First-principles data

formula & symmetry & case & theory & result & measured \\
\hline
SrAu2SiSe4 & C2221 & carriers: electrons & HSE06 & least vertical distance from the electrons' band to the next, near its edge, in HSE06, up to 5 eV 0.92 eV & - \\
Sr$_2$ZrSe$_4$ & Pbam, orthorhombic & - & r2SCAN+rVV10 & net magnetic moment 0.00 μB per atom & - \\
Ca$_3$Al$_2$O$_6$ & I4/mmm, tetragonal & - & r2SCAN & volume 11.5 Å³ per atom & Ca3Al2O6 (Pm-3m): volume 13.43 Å³/atom (diffraction) \\
Bi$_2$Sn$_2$Te$_5$ & P$\bar{3}$m1, trigonal & - & HSE06+D3 & formation energy -0.28 eV per atom & - \\
Ag$_2$Se$_3$ & Fdd2, orthorhombic & - & TASK & calculated excess of the least direct gap over the band gap in TASK 0.27 eV & - \\
Mg$_2$Ga$_2$S$_5$ & P$\bar{3}$m1, trigonal & - & HISS & calculated band gap by HISS 2.91 eV; calculated excess of the least direct gap over the band gap by HISS 0.00 eV & - \\
MgCd$_2$Te$_3$ & Imm2, orthorhombic & - & r2SCAN & shear modulus 14 GPa; Young's modulus 37 GPa & - \\
Al$_4$SnSb$_2$Se & I$\bar{4}$2m, tetragonal & - & r2SCAN+rVV10 & formation energy -0.25 eV per atom & - \\
Zr$_5$Pb$_3$Sn & P6$_3$/mcm, hexagonal & - & r2SCAN & phonon-limited resistivity at 300 K along the best direction in r2SCAN 30.01 μΩ cm & - \\
Rb$_4$HfO$_4$ & P2$_1$/c, monoclinic & - & Boltzmann equation in r2SCAN & share of the lattice thermal conductivity that is tunnelling between modes at 300 K by the Boltzmann equation in r2SCAN 40.52 %; ratio of the best direction's lattice thermal conductivity to the worst's at 300 K by the Boltzmann equation in r2SCAN 1.19; lattice thermal conductivity in r2SCAN at 300 K in the worst direction 0.71 W/(m K); mean width of the phonons, as a share of their frequency, at 300 K by the Boltzmann equation in r2SCAN 5.78 %; mean lattice thermal conductivity at 300 K by the Boltzmann equation in r2SCAN 0.76 W/(m K) & - \\
SrMg$_2$Ga$_2$N$_4$ & P4/m, tetragonal & - & r2SCAN & electronic permittivity 5.49; lowest optical vibration at Γ 50 cm⁻¹; highest vibration at Γ, with the longitudinal shift 769 cm⁻¹; mean frequency of the polar vibrations 102 cm⁻¹ & - \\
NbBe$_2$ & P6$_3$/mmc, hexagonal & (20$\bar{2}$3) surface plane & r2SCAN+rVV10 & surface energy 2.96 J/m² & - \\